Calculations on pyrite FeS2 (space group Pa-3) (at 15 GPa) with r²SCAN (remark: without LO-TO splitting) yield a top zone-centre optical mode of 495 cm^-1. In experiments on FeS2 (pyrite, cubic, Pa-3) at ambient pressure, the highest zone-centre phonon is 430 cm⁻¹ (single crystal, 300 K, micro-Raman).
With HSE06, we obtain for VRh (space group Cmmm) (+4.5% biaxial strain in the (100) plane) (remark: without LO-TO splitting) a top zone-centre optical mode of 342 cm^-1.
With PBEsol, we obtain for Al2 Cd1 Se1 Te3 (space group P1) (remark: without LO-TO splitting) a top zone-centre optical mode of 344 cm^-1.
With rVV10, we obtain for Ca2 La1 N2 (space group R-3m) (remark: without LO-TO splitting) a top zone-centre optical mode of 471 cm^-1.
Calculations on F4 La1 Rb1 (space group P4/mmm) with r²SCAN (remark: without LO-TO splitting) yield a top zone-centre optical mode of 371 cm^-1.
Calculations on Sr2CdI6 (space group P-31m) (at 1.5 GPa) with HSE06+D3 (remark: without LO-TO splitting) yield a top zone-centre optical mode of 148 cm^-1.
With PET-OMat-S (machine-learned potential), we obtain for Ag1 K2 O2 Rb1 (space group I4/mmm) (remark: without LO-TO splitting) a top zone-centre optical mode of 492 cm^-1.
Calculations on Cd7 S2 Te5 (space group R3m) with Stillinger-Weber (force field) (remark: without LO-TO splitting) yield a top zone-centre optical mode of 336 cm^-1.
Calculations on Al1 As2 Ga3 N2 (space group Cmm2) with PBEsol (remark: without LO-TO splitting) yield a top zone-centre optical mode of 533 cm^-1.
With PET-OMat-S (machine-learned potential), we obtain for As1 Pd5 Zr1 (space group P4/mmm) (remark: without LO-TO splitting) a top zone-centre optical mode of 215 cm^-1.
With HSE06, we obtain for zinc blende SiGe (space group F-43m) (uniaxial strain ε = +3.6% along [001]) (remark: without LO-TO splitting) a top zone-centre optical mode of 416 cm^-1. As measured, Si0.5Ge0.5 (diamond-type random alloy, Fd-3m) has a highest zone-centre phonon of 490 cm⁻¹ (film, 300 K, Raman scattering).
Calculations on K2MgGeS4 (space group I-42m) with MACE-MPA-0 (machine-learned potential) (remark: without LO-TO splitting) yield a top zone-centre optical mode of 367 cm^-1.